compound	symmetry	case	theory	remark	result	experimental value
CuNaSc₂Te₄	P4/mmm, tetragonal	-	DFT-PBEsol	-	cell volume per atom 24.7 Å³/atom	-
otavite (cadmium carbonate)	R3̄c, rhombohedral	-	DFT-PBE	-	unit cell dimension a 5.013 angstrom; unit cell dimension c 16.63 angstrom; density 4.746 g/cm³; nearest-neighbor distance averaged over all atoms 1.507 angstrom; minimum first-shell distance around C 1.299 angstrom; longest C bond length in the first coordination shell 1.299 angstrom	a = 4.92, c = 16.298 Å (calcite type (otavite), 299 K, X-ray diffraction), density 5.024 g/cm³ (otavite, from X-ray cell)
P₂SZn₄	P4/mmm, tetragonal	-	DFT-PBE	-	density 4.667 g/cm³; nearest-neighbor distance averaged over all atoms 2.495 angstrom; unit cell dimension a 5.040 angstrom; unit cell dimension c 4.981 angstrom; mean distance d_avg of the 6 nearest atoms from the P site 2.510 angstrom	-
MgPt₂	Fd3̄m, cubic	-	PET-OMAD-S (machine-learned potential)	-	bulk modulus 172 GPa	-
AlGaIn₂N₆Sc₂	Pm, monoclinic	-0.5% (010) biaxial strain	DFT-PBE	-	cell volume per atom 11.2 Å³/atom	-
monoclinic Ba₂BiO₆Ta	-	-	MACE-MPA-0 (machine-learned potential)	-	cell volume per atom 16.3 Å³/atom	-
EuIr₂Pb₂	P4/nmm, tetragonal	-	PBE+U	-	unit cell dimension a 4.646 angstrom; unit cell dimension c 11.29 angstrom	-
ordered W₀.₅Mo₀.₅Ni	Pmm2, orthorhombic	-0.8% (100) biaxial strain	PET-OMat-S (machine-learned potential)	-	E_strain 2.086 meV per atom; ⟨σ∥⟩ (tension positive) -3.111 GPa	-
SnSi3C2Ge2	R3m	-	PET-OMat-S (machine-learned potential)	doubtful: it includes the strain energy of another functional's geometry	heat of formation 0.20 eV/atom	-
PdSn4	Ccce	-2.25% biaxial strain in the (100) plane, other dimensions held	r²SCAN+rVV10	doubtful	DOS within ~0.2 eV of EF 0.334 states/eV per atom	-
wolframite-type manganese molybdate	P2/c, monoclinic	-	DFT-r2SCAN	-	maximum local spin moment 4.460 Bohr magnetons	-
Co₅Ru	Amm2, orthorhombic	under biaxial strain of +3% in the (100) plane, other dimensions fixed	DFT-PBEsol	-	magnetic moment 1.20 μB per atom	-
Co2CTe	Pmn21	-	PET-OMat-S (machine-learned potential)	-	Voigt–Reuss–Hill shear modulus 44.32 GPa; Young's modulus E in the Hill approximation 120.1 GPa	-
BN₂Sb	P6̄m2, hexagonal	-	r²SCAN+rVV10	-	DOS within ~0.2 eV of EF 0.394 states/eV per atom; mean Fermi speed 3.768 10⁵ m/s	-
dysprosium tantalate (DyTaO₄)	P2/c, monoclinic	-3% uniaxial deformation along [010], cell otherwise fixed	SCAN	not the ground state	calculated electronic band gap 1.37 eV	-
ordered Ge₀.₁₂₅Si₀.₈₇₅	R3m, rhombohedral	using the SnSi₇ cell parameters	DFT-r2SCAN	-	lowest Γ-point phonon frequency excluding acoustic modes (imaginary reported as negative) 84.85 cm⁻¹	-
ordered LiTa₀.₅Nb₀.₅O₃	R3, rhombohedral	+2% (0001) biaxial strain	DFT-PBEsol	-	hole conductivity effective mass (directional harmonic mean) 2.157 m0; E_strain 5.101 meV per atom; ⟨σ∥⟩ (tension positive) 4.205 GPa	-
MgPb2TeO6	Fm-3m	-	DFT (LDA)	-	conduction-band effective mass 0.46 m0	-
Cu	Fm-3m	-	GFN1-xTB (tight binding)	-	Voigt–Reuss–Hill shear modulus 18.56 GPa; Young's modulus E in the Hill approximation 51.29 GPa; elastic tensor component C11 87.62 GPa; elastic tensor component C12 64.34 GPa; elastic tensor component C44 25.38 GPa; ν_VRH 0.381	shear modulus 46 GPa (fcc), Young's modulus 130 GPa (soft), C11 168 GPa (single crystal, 300 K), C12 123 GPa (fcc, single crystal, 298 K), C44 75.3 GPa (fcc, single crystal, 298 K), Poisson's ratio 0.33 (fcc, approximate)
InN₄Ti₃	Pm3̄m, cubic	using the Zr₃InN₄ cell parameters	DFT (LDA)	-	DOS within ~0.2 eV of EF 0.627 states/eV per atom; maximum local spin moment 0.000 Bohr magnetons	-
Fe₅NiO₈	R3̄m, rhombohedral	+1% (0001) biaxial strain	DFT-PBE	not the ground state; doubtful	magnetic moment 1.66 μB per atom	-
CuGaW2O8	P2	-2.4% uniaxial strain along [001]	r²SCAN+D3(BJ)	-	cell volume per atom 10.5 Å³/atom	-
tetrataenite (FeNi)	-	-	optB88-vdW	-	calculated electronic band gap 0.00 eV	-
AsO₄Ta	Pnna, orthorhombic	-	PBE0	-	calculated Eg^dir 4.979 eV	-
zinc-blende CdTe	F-43m	-	CHGNet 0.3.0+D3(BJ) (machine-learned potential)	without LO-TO splitting	highest Γ-point phonon frequency 115 cm⁻¹	highest zone-centre phonon 141 cm⁻¹ (Raman scattering)
Cd₂MnSeTe₂	Imm2, orthorhombic	-	DFT-r2SCAN	-	maximum local spin moment 4.298 Bohr magnetons	-
wurtzite InN	P63mc	-1.5% biaxial strain in the (0001) plane	MACE-MPA-0 (machine-learned potential)	without LO-TO splitting	highest Γ-point phonon frequency 566 cm⁻¹	InN (F-43m): highest zone-centre phonon 457 cm⁻¹ (film, Raman scattering)
Al₂LaO₆Y	I4̄2m, tetragonal	-1.2% [100] uniaxial strain	DFT (LDA)	-	hole conductivity effective mass (directional harmonic mean) 0.989 m0	-
ordered Ga₀.₆₂₅Al₀.₃₇₅Se₀.₇₅S₀.₂₅	P3m1, trigonal	-	PBE+D3(BJ)	-	unit cell dimension a 3.718 angstrom; unit cell dimension c 31.86 angstrom; density 4.213 g/cm³; nearest-neighbor distance averaged over all atoms 2.437 angstrom; minimum first-shell distance around Al 2.446 angstrom; longest Al bond length in the first coordination shell 2.562 angstrom	-
In2GaAlO6	Cm	-3% biaxial strain in the (001) plane, other dimensions held	DFT-PBEsol	-	nearest-neighbor distance averaged over all atoms 1.896 angstrom; minimum first-shell distance around In 2.012 angstrom; longest In bond length in the first coordination shell 2.409 angstrom	-
Cs₂F₆RbY	Fm3̄m, cubic	-	rev-vdW-DF2	doubtful	hole conductivity effective mass (directional harmonic mean) 1.502 m0	-
InSe	-	sheet	DFT-r2SCAN	-	conduction-band effective mass 0.19 m0	-